DFT results

| crystal | space group | system | theory | remark | formation energy from the elements [eV per atom] | experimental value |
|---|---|---|---|---|---|---|
| trigonal Zn2SSe | P3m1 | - | PET-OMat-S (machine-learned potential) | - | -0.8 | - |
| monoclinic W2TiVS5Te3 | Cm | - | DFT (LDA) | doubtful: it includes the strain energy of another functional's geometry | -0.7 | - |
| Ti2InC MAX phase | - | - | DFT (r2SCAN) | doubtful: it includes the strain energy of another functional's geometry | -0.8 | - |
| orthorhombic IrPtGe2 | Pmn2_1 | - | DFT (LDA) | - | -0.5 | - |
| monoclinic NiCu5 | C2/m | - | PET-OMat-S (machine-learned potential) | - | 0.0 | - |
| TaNbMo2S8 | - | sheet | DFT (r2SCAN) | doubtful: it includes the strain energy of another functional's geometry | -1.1 | - |
| In3AlGa2N6 | P31m | - | PET-OMat-S (machine-learned potential) | - | -0.3 | - |
| M'-yttrium tantalate | - | - | DFT (LDA) | - | -3.7 | formation enthalpy = -2067 kJ/mol (M' monoclinic, powder, 298 K, oxide melt solution calorimetry with literature oxide enthalpies) |